crystal & space group & case & theory & volume [Å³ per atom] & experimental value \\
\hline
zinc-blende GaN & F-43m & biaxially strained by +1% in the (110) plane & GFN1-xTB (tight binding) & 13.1 & unstrained GaN (P63mc): volume 11.52 Å³/atom (diffraction) \\
2H-SiC & P63mc & +0.5% uniaxial strain along [0001] & DFT-PBE & 10.5 & unstrained SiC (P63mc): volume 10.34 Å³/atom (diffraction) \\
hexagonal LaAl$_2$C & P6$_2$22 & - & MACE-MPA-0 (machine-learned potential) & 17.2 & - \\
orthorhombic Li$_2$Mn$_2$Ge$_2$O$_7$ & Ama2 & - & PBE+U & 14.6 & - \\
tetragonal Pb$_2$SeS & P-4m2 & - & DFT (LDA) & 35.6 & - \\
hexagonal InGaS$_2$ & P-6m2 & - & DFT (LDA) & 22.5 & - \\
tetragonal GdLaAg$_4$Sn$_4$ & P4mm & biaxially strained by +1% in the (110) plane & DFT-PBEsol & 23.7 & - \\
monoclinic AlB$_5$N$_6$ & Cm & biaxially strained by -2.4% in the (100) plane & DFT (LDA) & 6.2 & - \\
B1 TaC & - & - & DFT-PBEsol & 10.9 & volume 11.04 Å³/atom (diffraction) \\
stannite-type Cu$_2$MnSnS$_4$ & - & biaxially strained by +0.75% in the (001) plane & PET-OMat-S (machine-learned potential) & 20.7 & - \\
zinc-blende InSb & F-43m & - & DFT (r2SCAN) & 35.2 & volume 34.12 Å³/atom (diffraction) \\
TaNb2N3 & P-6m2 & +0.75% biaxial strain in the (0001) plane & DFT-PBEsol & 10.8 & - \\
omeiite (OsAs2) & Pnnm & - & DFT (r2SCAN) & 17.1 & volume 16.66 Å³/atom (298 K, diffraction) \\
CeNi4Cd & F-43m & - & PET-OMat-S (machine-learned potential) & 14.7 & volume 14.72 Å³/atom (diffraction) \\
monoclinic WP$_2$ & - & ε_[001] = +3%, uniaxial & PET-OMAD-S (machine-learned potential) & 14.6 & unstrained WP2 (C2/m): volume 14.60 Å³/atom (diffraction) \\
half-Heusler MgCuBi & F-43m & - & optB86b-vdW & 21.6 & - \\